Relaxed structures from a DFT study of Y on Bi's site in Bi2Se3 (R-3m)

They can include metastable forms and reference structures, such as a clean host or a free molecule. Learned potentials proposed many of the starting structures, and made any amorphous part.

A periodic cell (Bi19Se30Y), relaxed in r2SCAN+rVV10:
50
Lattice="-10.3616 3.5894 0 -4.1447 -4.7858 -9.76 -6.217 -5.9823 9.76" pbc="T T T"
Bi -12.431 -2.39 -7.831
Bi -8.291 -2.387 -7.834
Se -14.505 -3.576 -6.275
Se -10.358 -3.571 -6.278
Se -6.222 -3.573 -6.279
Se -12.44 0.006 -6.272
Se -16.586 -4.789 -3.498
Se -12.442 -4.786 -3.486
Se -8.294 -4.784 -3.478
Se -14.506 -1.204 -3.496
Se -10.353 -1.214 -3.474
Se -6.222 -1.198 -3.48
Bi -6.224 -5.983 -1.954
Bi -4.139 -2.379 -1.955
Bi -18.664 -5.97 -1.929
Bi -14.516 -5.994 -1.948
Bi -10.365 -5.979 -1.918
Bi -12.433 -2.401 -1.935
Bi -8.301 -2.382 -1.922
Bi -10.352 1.218 -1.932
Se -16.583 -7.174 -0.011
Se -12.438 -7.178 -0.01
Se -8.291 -7.179 -0.006
Se -10.362 -3.582 -0.002
Se -14.512 -3.519 0.046
Se -12.496 -0.027 0.043
Se -8.294 0.01 -0.013
Se -4.149 0.009 -0.012
Se -6.158 -3.621 0.051
Y -14.5 -1.193 1.801
Bi -10.365 -8.371 1.934
Bi -12.427 -4.772 1.945
Bi -8.274 -4.796 1.948
Bi -10.358 -1.21 1.944
Bi -6.202 -1.198 1.932
Bi -2.078 -1.2 1.935
Bi -16.578 -4.773 1.951
Se -6.18 -5.96 3.427
Se -12.455 -2.369 3.421
Se -4.137 -2.412 3.411
Se -14.5 -5.968 3.491
Se -10.362 -5.977 3.494
Se -8.274 -2.387 3.491
Se -8.29 -7.184 6.265
Se -14.534 -3.6 6.269
Se -10.374 -3.576 6.27
Se -6.222 -3.583 6.271
Bi -12.449 -4.78 7.841
Bi -8.293 -4.769 7.829
Se -6.214 -5.974 9.741

A periodic cell (Bi19Se30Y, charge +2), relaxed in r2SCAN+rVV10:
50
Lattice="-10.3616 3.5894 0 -4.1447 -4.7858 -9.76 -6.217 -5.9823 9.76" pbc="T T T"
Bi -8.267 -2.484 -7.831
Bi -12.385 -2.312 -7.768
Se -6.184 -3.574 -6.252
Se -12.398 0.082 -6.252
Se -10.341 -3.572 -6.25
Se -14.453 -3.526 -6.229
Se -16.605 -4.811 -3.518
Se -12.44 -4.812 -3.504
Se -8.319 -4.778 -3.515
Se -14.492 -1.213 -3.543
Se -10.369 -1.19 -3.509
Se -6.223 -1.171 -3.495
Bi -14.527 -5.971 -1.963
Bi -6.251 -6.011 -1.994
Bi -12.479 -2.389 -2.039
Bi -8.327 -2.393 -2.003
Bi -4.127 -2.353 -2.014
Bi -18.654 -5.963 -1.877
Bi -10.364 -6.009 -1.935
Bi -10.383 1.212 -1.906
Se -10.367 -10.733 -0.006
Se -12.436 -7.154 0.001
Se -8.262 -7.151 0.01
Se -16.566 -7.148 0.04
Se -6.235 -3.566 -0.036
Se -14.519 -3.516 -0.035
Se -4.097 -0.067 0
Se -12.426 -0.023 0.009
Se -10.297 -3.618 0.122
Se -8.422 -0.031 0.132
Y -14.532 -1.015 1.513
Bi -10.353 -8.349 1.934
Bi -12.583 -4.868 1.925
Bi -16.508 -4.828 1.918
Bi -8.46 -4.693 1.864
Bi -10.235 -1.04 1.936
Bi -6.152 -1.188 1.964
Bi -2.04 -1.172 1.959
Se -4.116 -2.429 3.386
Se -14.53 -6.117 3.48
Se -10.429 -5.916 3.47
Se -8.284 -2.353 3.48
Se -15.744 -2.51 3.601
Se -13.343 -2.541 3.578
Se -8.235 -7.137 6.217
Se -10.433 -3.589 6.259
Se -6.211 -3.603 6.267
Se -14.48 -3.675 6.47
Bi -8.263 -4.782 7.823
Bi -12.355 -4.794 7.88

A periodic cell (Bi37Se57Y), relaxed in r2SCAN+rVV10:
95
Lattice="-4.1447 9.5717 -9.76 -14.5063 3.5894 0 -4.1447 11.9646 9.76" pbc="T T T"
Se -4.144 9.568 -9.749
Bi -16.581 11.958 -7.811
Bi -12.435 11.961 -7.811
Bi -8.292 11.967 -7.812
Se -4.147 7.176 -6.257
Se -14.508 10.768 -6.253
Se -10.361 10.767 -6.256
Se -6.22 10.763 -6.258
Se -16.584 14.35 -6.253
Se -12.441 14.348 -6.249
Se -8.287 14.356 -6.245
Se -10.356 5.982 -3.473
Se -6.213 5.986 -3.467
Se -16.577 9.574 -3.468
Se -12.43 9.57 -3.467
Se -8.282 9.567 -3.468
Se -4.143 9.569 -3.476
Se -10.341 13.144 -3.461
Se -14.506 13.155 -3.463
Se -6.211 13.155 -3.469
Se -16.578 16.741 -3.465
Se -12.453 16.733 -3.46
Se -8.289 16.747 -3.478
Bi -12.431 4.784 -1.924
Bi -8.29 4.782 -1.91
Bi -4.141 4.775 -1.917
Bi -14.499 8.369 -1.91
Bi -10.361 8.372 -1.909
Bi -6.218 8.373 -1.923
Bi -16.568 11.96 -1.925
Bi -12.427 11.953 -1.894
Bi -8.295 11.969 -1.919
Bi -18.647 15.56 -1.926
Bi -14.49 15.558 -1.912
Bi -10.353 15.554 -1.902
Bi -6.215 15.562 -1.915
Bi -16.575 19.149 -1.91
Bi -12.436 19.148 -1.917
Bi -8.29 19.142 -1.926
Se -10.361 3.587 0.015
Se -6.216 3.584 0.013
Se -2.071 3.583 0.012
Se -12.432 7.176 0.016
Se -8.29 7.175 0.02
Se -14.504 10.766 0.017
Se -10.361 10.766 0.015
Se -12.426 14.356 0.016
Se -8.291 14.357 0.009
Se -18.65 17.946 0.015
Se -14.5 17.947 0.015
Se -10.362 17.943 0.011
Se -20.723 21.534 0.012
Se -16.577 21.533 0.012
Se -12.432 21.533 0.013
Se -4.146 7.244 0.071
Se -6.159 10.731 0.071
Se -16.639 14.32 0.071
Y -4.147 9.567 1.817
Bi -14.511 5.977 1.949
Bi -12.441 16.742 1.947
Bi -8.293 16.745 1.945
Bi -14.508 20.333 1.948
Bi -10.366 20.333 1.945
Bi -10.367 5.975 1.953
Bi -6.221 5.993 1.97
Bi -16.576 9.582 1.967
Bi -12.432 9.565 1.955
Bi -8.277 9.556 1.973
Bi -14.514 13.146 1.968
Bi -10.358 13.153 1.952
Bi -6.202 13.152 1.965
Bi -16.593 16.744 1.966
Bi -18.654 20.337 1.952
Se -6.185 8.389 3.446
Se -16.611 11.982 3.44
Se -18.651 15.514 3.44
Se -14.503 8.366 3.509
Se -10.368 8.366 3.512
Se -12.425 11.959 3.51
Se -8.285 11.964 3.516
Se -14.508 15.551 3.513
Se -10.362 15.552 3.504
Se -6.22 15.56 3.505
Se -16.578 19.15 3.509
Se -12.435 19.14 3.505
Se -14.5 10.763 6.289
Se -10.361 10.769 6.285
Se -6.216 10.766 6.282
Se -16.577 14.355 6.278
Se -12.431 14.357 6.286
Se -8.288 14.38 6.297
Se -18.648 17.949 6.288
Bi -14.506 13.16 7.836
Bi -6.206 13.16 7.849
Bi -10.366 13.162 7.852

A periodic cell (Bi19Se30Y), relaxed in HSE06:
50
Lattice="-10.3616 3.5894 0 -4.1447 -4.7858 -9.76 -6.217 -5.9823 9.76" pbc="T T T"
Bi -12.432 -2.392 -7.85
Bi -8.286 -2.385 -7.851
Se -14.505 -3.576 -6.326
Se -10.358 -3.569 -6.336
Se -6.217 -3.574 -6.334
Se -12.436 0.004 -6.328
Se -16.587 -4.783 -3.444
Se -12.448 -4.784 -3.431
Se -8.292 -4.784 -3.419
Se -14.514 -1.205 -3.448
Se -10.353 -1.217 -3.416
Se -6.219 -1.199 -3.432
Bi -18.666 -5.97 -1.911
Bi -14.523 -5.994 -1.929
Bi -10.366 -5.978 -1.903
Bi -6.225 -5.98 -1.931
Bi -12.441 -2.397 -1.916
Bi -8.299 -2.38 -1.908
Bi -4.145 -2.38 -1.934
Bi -10.354 1.225 -1.917
Se -16.584 -7.177 -0.012
Se -12.436 -7.18 -0.014
Se -8.293 -7.18 -0.009
Se -10.363 -3.582 -0.006
Se -14.512 -3.514 0.049
Se -12.499 -0.029 0.047
Se -8.292 0.009 -0.016
Se -4.149 0.01 -0.014
Se -6.156 -3.622 0.054
Y -14.501 -1.193 1.77
Bi -10.361 -8.372 1.917
Bi -16.576 -4.768 1.931
Bi -12.427 -4.767 1.928
Bi -8.263 -4.801 1.931
Bi -10.363 -1.215 1.928
Bi -6.189 -1.204 1.914
Bi -2.081 -1.205 1.918
Se -14.501 -5.961 3.442
Se -10.36 -5.977 3.438
Se -6.174 -5.963 3.381
Se -12.459 -2.368 3.371
Se -8.267 -2.386 3.434
Se -4.133 -2.414 3.363
Se -8.302 -7.189 6.32
Se -14.537 -3.603 6.319
Se -10.369 -3.571 6.325
Se -6.227 -3.586 6.326
Bi -8.295 -4.772 7.85
Bi -12.45 -4.779 7.86
Se -6.214 -5.973 9.739

A periodic cell (Bi19Se30Y, charge +2), relaxed in HSE06:
50
Lattice="-10.3616 3.5894 0 -4.1447 -4.7858 -9.76 -6.217 -5.9823 9.76" pbc="T T T"
Bi -8.264 -2.484 -7.849
Bi -12.381 -2.313 -7.783
Se -10.339 -3.567 -6.294
Se -6.18 -3.573 -6.298
Se -14.445 -3.512 -6.261
Se -12.397 0.075 -6.292
Se -16.605 -4.801 -3.475
Se -12.446 -4.806 -3.465
Se -8.319 -4.772 -3.475
Se -14.487 -1.217 -3.505
Se -10.367 -1.192 -3.47
Se -6.222 -1.169 -3.455
Bi -14.532 -5.966 -1.955
Bi -6.253 -6.007 -1.974
Bi -12.487 -2.381 -2.026
Bi -8.324 -2.396 -1.992
Bi -4.132 -2.354 -1.988
Bi -18.659 -5.957 -1.861
Bi -10.364 -6.011 -1.923
Bi -10.38 1.218 -1.898
Se -10.368 -10.727 -0.013
Se -12.432 -7.151 -0.001
Se -8.259 -7.151 0.005
Se -16.568 -7.143 0.034
Se -6.225 -3.57 -0.028
Se -14.522 -3.517 -0.031
Se -4.096 -0.065 -0.005
Se -12.434 -0.023 0.014
Se -10.292 -3.617 0.124
Se -8.43 -0.033 0.132
Y -14.531 -1.034 1.508
Bi -8.482 -4.678 1.841
Bi -10.349 -8.351 1.914
Bi -12.588 -4.878 1.91
Bi -16.502 -4.841 1.901
Bi -6.136 -1.192 1.946
Bi -2.048 -1.177 1.942
Bi -10.215 -1.019 1.922
Se -4.115 -2.433 3.348
Se -14.529 -6.117 3.441
Se -10.435 -5.916 3.427
Se -8.272 -2.343 3.436
Se -13.356 -2.568 3.559
Se -15.731 -2.538 3.58
Se -8.246 -7.143 6.266
Se -10.437 -3.596 6.312
Se -6.218 -3.602 6.309
Se -14.484 -3.66 6.481
Bi -8.256 -4.791 7.842
Bi -12.362 -4.784 7.882

A periodic cell (Bi19Se30Y), relaxed in DD-RSH-CAM:
50
Lattice="-10.3616 3.5894 0 -4.1447 -4.7858 -9.76 -6.217 -5.9823 9.76" pbc="T T T"
Bi -12.432 -2.392 -7.845
Bi -8.286 -2.385 -7.846
Se -14.504 -3.575 -6.309
Se -10.357 -3.569 -6.321
Se -6.217 -3.574 -6.32
Se -12.435 0.006 -6.313
Se -16.587 -4.783 -3.46
Se -14.515 -1.206 -3.465
Se -12.448 -4.784 -3.447
Se -8.291 -4.785 -3.432
Se -10.352 -1.22 -3.429
Se -6.217 -1.199 -3.446
Bi -18.665 -5.97 -1.916
Bi -14.523 -5.991 -1.934
Bi -10.367 -5.978 -1.908
Bi -6.225 -5.98 -1.936
Bi -12.442 -2.396 -1.921
Bi -8.296 -2.381 -1.911
Bi -4.145 -2.381 -1.939
Bi -10.357 1.223 -1.92
Se -16.584 -7.176 -0.011
Se -12.436 -7.179 -0.014
Se -8.292 -7.18 -0.009
Se -10.362 -3.582 -0.005
Se -12.503 -0.03 0.049
Se -8.293 0.009 -0.016
Se -4.149 0.009 -0.013
Se -6.152 -3.623 0.057
Se -14.513 -3.51 0.052
Y -14.501 -1.193 1.774
Bi -10.361 -8.372 1.922
Bi -16.575 -4.768 1.937
Bi -12.428 -4.767 1.934
Bi -8.262 -4.8 1.936
Bi -10.363 -1.213 1.934
Bi -6.19 -1.205 1.919
Bi -2.08 -1.206 1.922
Se -6.165 -5.958 3.389
Se -12.468 -2.362 3.378
Se -4.132 -2.424 3.371
Se -14.501 -5.961 3.46
Se -10.36 -5.975 3.454
Se -8.268 -2.384 3.451
Se -8.303 -7.19 6.304
Se -14.539 -3.605 6.304
Se -10.368 -3.571 6.311
Se -6.228 -3.587 6.311
Bi -8.295 -4.773 7.844
Bi -12.449 -4.778 7.855
Se -6.214 -5.973 9.74

A periodic cell (Bi19Se30Y, charge +2), relaxed in DD-RSH-CAM:
50
Lattice="-10.3616 3.5894 0 -4.1447 -4.7858 -9.76 -6.217 -5.9823 9.76" pbc="T T T"
Bi -8.264 -2.47 -7.839
Bi -12.388 -2.317 -7.785
Se -10.342 -3.567 -6.29
Se -6.179 -3.573 -6.288
Se -12.393 0.079 -6.287
Se -14.444 -3.521 -6.247
Se -16.609 -4.802 -3.476
Se -12.45 -4.806 -3.475
Se -8.32 -4.773 -3.475
Se -14.485 -1.225 -3.518
Se -10.368 -1.193 -3.473
Se -6.223 -1.166 -3.465
Bi -14.534 -5.964 -1.955
Bi -6.25 -6.002 -1.977
Bi -12.485 -2.385 -2.026
Bi -8.32 -2.395 -1.991
Bi -4.137 -2.362 -2.001
Bi -18.661 -5.964 -1.864
Bi -10.366 -6.01 -1.928
Bi -10.379 1.219 -1.895
Se -10.37 -10.726 -0.01
Se -12.432 -7.15 -0.003
Se -8.26 -7.152 0.009
Se -16.569 -7.145 0.036
Se -6.225 -3.57 -0.028
Se -14.52 -3.512 -0.03
Se -4.096 -0.064 -0.005
Se -12.436 -0.026 0.015
Se -10.293 -3.62 0.124
Se -8.425 -0.034 0.13
Y -14.535 -1.032 1.502
Bi -8.47 -4.679 1.842
Bi -10.35 -8.353 1.92
Bi -12.587 -4.874 1.91
Bi -16.498 -4.838 1.904
Bi -2.037 -1.178 1.949
Bi -10.219 -1.028 1.92
Bi -6.145 -1.193 1.95
Se -4.114 -2.443 3.339
Se -10.429 -5.912 3.425
Se -8.276 -2.346 3.442
Se -14.527 -6.1 3.46
Se -13.357 -2.56 3.556
Se -15.735 -2.527 3.582
Se -8.244 -7.143 6.261
Se -10.436 -3.597 6.319
Se -6.215 -3.606 6.306
Se -14.484 -3.665 6.47
Bi -8.253 -4.787 7.835
Bi -12.37 -4.786 7.884
